DFT results

LDA predicts that pyrochlore bismuth ruthenate has an a of 10.18 angstrom, a crystallographic density D_x of 9.228 g cm⁻³, a ⟨d_NN⟩ of 2.031 angstrom, a smallest first-neighbour distance of bismuth of 2.203 angstrom and a longest center-to-vertex distance in the Bi coordination polyhedron of 2.203 angstrom. In the lab, it shows a = 10.297 Å (pyrochlore, ceramic, X-ray diffraction). PBE gives PdNiSi2 (P21/m) an a of 5.419 angstrom, a lattice constant b of 3.414 angstrom, a c of 5.920 angstrom, a crystallographic density D_x of 6.711 g cm⁻³, a ⟨d_NN⟩ of 2.350 angstrom and a β (conventional cell) of 90.44 deg. PBE predicts that RhCoAs (Pnma) (+3.6% uniaxial strain along [010]) has an a of 5.861 angstrom, a lattice constant b of 3.924 angstrom, a c of 6.949 angstrom, a crystallographic density D_x of 9.842 g cm⁻³, a ⟨d_NN⟩ of 2.343 angstrom and a smallest first-neighbour distance of arsenic of 2.290 angstrom. In the lab, RhCoAs (Pnma) shows a = 5.918, b = 3.746, c = 7.029 Å (diffraction, on the paper's own axes). PBEsol predicts that 2H-gallium phosphide has an a of 3.833 angstrom, a c of 6.319 angstrom, a crystallographic density D_x of 4.160 g cm⁻³ and a ⟨d_NN⟩ of 2.352 angstrom. Experimentally, GaP (P63mc) has a = 3.839, c = 6.34 Å (nanostructure, powder X-ray diffraction). Experimentally, GaP (zinc blende, F-43m) has a density of 4.138 g/cm³. PBE predicts that Mn3Fe3GaGe (P4mm) has an a of 3.625 angstrom, a c of 7.375 angstrom, a crystallographic density D_x of 8.132 g cm⁻³, a ⟨d_NN⟩ of 2.564 angstrom, a smallest first-neighbour distance of manganese of 2.564 angstrom and a longest center-to-vertex distance in the Mn coordination polyhedron of 2.597 angstrom. PBEsol predicts that Co2HfGa2 (I4/mmm) (+1% axial strain in the [001] direction) has an a of 3.817 angstrom, a c of 9.736 angstrom, a crystallographic density D_x of 10.20 g cm⁻³, a ⟨d_NN⟩ of 2.415 angstrom, a smallest first-neighbour distance of hafnium of 2.947 angstrom and a longest center-to-vertex distance in the Hf coordination polyhedron of 3.093 angstrom. PBEsol predicts that CaTi2GeO6 (Fm-3m) (under 3 GPa pressure) has an a of 7.646 angstrom, a crystallographic density D_x of 4.524 g cm⁻³, a ⟨d_NN⟩ of 2.070 angstrom, a smallest first-neighbour distance of germanium of 2.703 angstrom, a longest center-to-vertex distance in the Ge coordination polyhedron of 2.703 angstrom and a volume change of -1.493 %. rev-vdW-DF2 predicts that MoSeTe (P-6m2) (ordered P-6m2 structure with 0% unlike-atom pairs) has an a of 3.416 angstrom, a c of 13.54 angstrom, a crystallographic density D_x of 7.345 g cm⁻³ and a ⟨d_NN⟩ of 2.638 angstrom. PBEsol predicts that cubic zirconia has an a of 5.061 angstrom, a crystallographic density D_x of 6.315 g cm⁻³ and a ⟨d_NN⟩ of 2.191 angstrom. Experimentally, it has a = 5.143 Å (diffraction) and a density of 5.89 g/cm³ (cubic, single crystal). PBEsol predicts that PbSi3C2Ge2 (Cm) (+1% biaxial strain in the (001) plane) has an a of 11.07 angstrom, a lattice constant b of 3.111 angstrom, a c of 8.572 angstrom, a crystallographic density D_x of 5.278 g cm⁻³, a ⟨d_NN⟩ of 2.105 angstrom and a smallest first-neighbour distance of silicon of 1.846 angstrom. PBEsol gives Ca3PF3 (Pm-3m) an a of 5.228 angstrom, a crystallographic density D_x of 2.419 g cm⁻³ and a ⟨d_NN⟩ of 2.614 angstrom. PBE predicts that yttrium tantalate (P2_1) has an a of 5.199 angstrom, a lattice constant b of 5.222 angstrom, a c of 5.427 angstrom, a crystallographic density D_x of 7.597 g cm⁻³, a ⟨d_NN⟩ of 2.046 angstrom and a β (conventional cell) of 97.85 deg. Experiment gives YTaO4 (phase not stated) a density of 7.5 g/cm³ (Nb-activated phosphor). PBEsol gives KYAg10 (P6/mmm) (+1.6% axial strain in the [1-100] direction) an a of 5.585 angstrom, a c of 9.130 angstrom, a crystallographic density D_x of 8.217 g cm⁻³, a ⟨d_NN⟩ of 2.838 angstrom, a smallest first-neighbour distance of potassium of 3.192 angstrom and a longest center-to-vertex distance in the K coordination polyhedron of 3.622 angstrom. r2SCAN gives YInAlN3 (Imm2) (at 4 GPa) an a of 3.170 angstrom, a lattice constant b of 4.653 angstrom, a c of 9.544 angstrom, a crystallographic density D_x of 6.433 g cm⁻³, a ⟨d_NN⟩ of 2.165 angstrom and a smallest first-neighbour distance of nitrogen of 2.095 angstrom. PBE+D3(BJ) predicts that HfPtSe4 (P2/m) ((100) in-plane biaxial strain of -2%) has an a of 6.000 angstrom, a lattice constant b of 3.666 angstrom, a c of 5.977 angstrom, a crystallographic density D_x of 8.716 g cm⁻³, a ⟨d_NN⟩ of 2.570 angstrom and a smallest first-neighbour distance of selenium of 2.538 angstrom. PBE+U predicts that KCu2CoF7 (C2/c) has an a of 12.51 angstrom, a lattice constant b of 7.317 angstrom, a c of 7.733 angstrom and a β (conventional cell) of 118.3 deg. LDA gives BaZrGe2 (Pmn2_1) (-1% axial strain in the [010] direction) an a of 3.894 angstrom, a lattice constant b of 8.579 angstrom, a c of 5.508 angstrom, a crystallographic density D_x of 6.747 g cm⁻³, a ⟨d_NN⟩ of 2.766 angstrom and a smallest first-neighbour distance of germanium of 2.600 angstrom. PBE+D3(BJ) gives GaBNP (P-6m2) ((0001) in-plane biaxial strain of +2.4%) an a of 3.276 angstrom, a c of 6.706 angstrom, a crystallographic density D_x of 3.344 g cm⁻³, a ⟨d_NN⟩ of 1.891 angstrom, a smallest first-neighbour distance of phosphorus of 1.891 angstrom and a longest center-to-vertex distance in the P coordination polyhedron of 1.891 angstrom. PBE predicts that TiMn2As (I41/amd) has an a of 3.666 angstrom and a c of 31.57 angstrom. r2SCAN predicts that Y2Sc2InGa2N7 (Imm2) ((010) in-plane biaxial strain of -1%) has an a of 3.176 angstrom, a lattice constant b of 4.730 angstrom, a c of 22.10 angstrom, a crystallographic density D_x of 6.202 g cm⁻³, a ⟨d_NN⟩ of 2.185 angstrom and a smallest first-neighbour distance of indium of 2.232 angstrom. PBEsol gives Al6N3PAs2 (Cm) (-4.5% axial strain in the [001] direction) an a of 13.40 angstrom, a lattice constant b of 3.535 angstrom, a c of 7.849 angstrom, a crystallographic density D_x of 3.554 g cm⁻³, a ⟨d_NN⟩ of 2.026 angstrom and a smallest first-neighbour distance of nitrogen of 1.880 angstrom. PBE+U predicts that Ba3LaFeO6 (R-3c) has an a of 10.44 angstrom and a c of 12.07 angstrom. PBEsol gives Hf2ZrTiO8 (P2/m) an a of 4.757 angstrom, a lattice constant b of 3.159 angstrom, a c of 9.530 angstrom, a crystallographic density D_x of 7.237 g cm⁻³, a ⟨d_NN⟩ of 2.028 angstrom and a β (conventional cell) of 90.26 deg. PBEsol gives Fe3Co2 (I4/mmm) ((001) in-plane biaxial strain of +1.5%) an a of 2.841 angstrom, a c of 13.81 angstrom, a crystallographic density D_x of 8.504 g cm⁻³, a ⟨d_NN⟩ of 2.435 angstrom, a smallest first-neighbour distance of cobalt of 2.434 angstrom and a longest center-to-vertex distance in the Co coordination polyhedron of 2.436 angstrom.